Computed values

PBEsol predicts that Mg2(BO3)F in Pnma has a volume of 9.8 Å³/atom. When it is measured, the volume is 9.69 Å³/atom (diffraction).
r²SCAN+rVV10 gives Ca₃Se₂S in Cc, #9 a density of 2.57 g/cm³, an energy above competing phases of 352 meV/atom and a cohesive energy of 4.55 eV/atom.
r²SCAN, from the Fermi surface predicts that Cu5ZnP in P4/mmm has a mean plasma frequency of 6.57 eV.
r²SCAN gives Mg2ZnAl3 in P63/mmc a computed band gap of 0.00 eV.
r²SCAN predicts that the (001) face of Zn₂SnS₄ in I4̄, #82 has a surface energy of 0.56 J/m2.
r²SCAN predicts that the (001) face of FeIn₃ in P4₂/mnm, #136 has a surface energy of 0.79 J/m2.
revTPSS gives Pa2Co6C in Fm-3m a volume of 12.3 Å³/atom.
anisotropic Eliashberg theory in r²SCAN gives Zr₆ZnPb₂ in P6̄2m, #189 a superconducting temperature by anisotropic Eliashberg theory in r2SCAN of 1.1 K.